Q: What does r2SCAN give for orthorhombic Li4BaAl2P4 in Immm?
A: The volume is 18.4 Å³ per atom.

Task: estimate the r2SCAN result for monoclinic BiScO4 in P2/c.
Answer: volume 12.6 Å³ per atom

Q: What does r2SCAN give for YZn2MoO6 in Pca21?
A: The volume is 12.1 Å³ per atom.

Q: What does r2SCAN give for Ca2Cu2Te3 in C2/m?
A: The volume is 27.6 Å³ per atom.

Q: What does r2SCAN give for SrSc2SiO6 in C2?
A: The volume is 13.2 Å³ per atom.

Q: What does r2SCAN give for monoclinic YW4B in C2/m?
A: The volume is 16.3 Å³ per atom.

Q: What does r2SCAN give for SrIn2GeO6 in Ibca?
A: The volume is 13.4 Å³ per atom.

Task: estimate the r²SCAN+rVV10 result for 1T-CrSe2.
Answer: volume 20.2 Å³ per atom

Task: estimate the r²SCAN+U result for MgVO2 in Pmmn.
Answer: volume 9.7 Å³ per atom

Q: What does r²SCAN+rVV10 give for monoclinic LaAl3Te6 in P2?
A: The volume is 33.4 Å³ per atom.

Task: estimate the r²SCAN+rVV10 result for Zn2TeS in Pmn21.
Answer: volume 23.4 Å³ per atom

Q: What does r²SCAN+rVV10 give for orthorhombic CuZn2GaS4 in P2221 (nonmagnetic calculation)?
A: The volume is 18.9 Å³ per atom.
When CuZn2GaS4 (I-42m) is measured, the volume is 19.03 Å³/atom (299 K, diffraction).

Q: What does r2SCAN give for orthorhombic Y3B2 in Pmma?
A: The volume is 21.1 Å³ per atom.

Task: estimate the r2SCAN result for orthorhombic CaZn3S4 in Cmc21.
Answer: volume 20.6 Å³ per atom

Task: estimate the r2SCAN result for tetragonal NbCoC in P4/mmm.
Answer: volume 11.9 Å³ per atom

Q: What does r²SCAN+rVV10 give for Th3Sb3As in R3c?
A: The volume is 28.7 Å³ per atom.

Q: What does r2SCAN give for rhombohedral Ti15MnC13 in R3m?
A: The volume is 11.1 Å³ per atom.

Task: estimate the r²SCAN+U+rVV10 result for triclinic CdMn2WO6 in P-1.
Answer: volume 12.3 Å³ per atom

Task: estimate the r²SCAN+rVV10 result for monoclinic InGaSb4 in Cm.
Answer: volume 31.1 Å³ per atom

Task: estimate the r2SCAN result for tetragonal Mo2B in I4/mcm.
Answer: volume 12.1 Å³ per atom
Experimentally, Mo2B (I4/mcm) has a volume of 12.15 Å³/atom (diffraction).

Q: What does r2SCAN give for trigonal Sc4B in P-3m1?
A: The volume is 20.4 Å³ per atom.

Task: estimate the r²SCAN+rVV10 result for ZrVTe4 in I4/mmm.
Answer: volume 26.5 Å³ per atom

Q: What does r²SCAN+rVV10 give for TiO(CO3) in P21/c?
A: The volume is 10.7 Å³ per atom.

Q: What does r2SCAN give for hexagonal PbF2 in P63/mmc?
A: The volume is 14.9 Å³ per atom.
In the lab, PbF2 (Fm-3m) shows a volume of 17.46 Å³/atom (diffraction).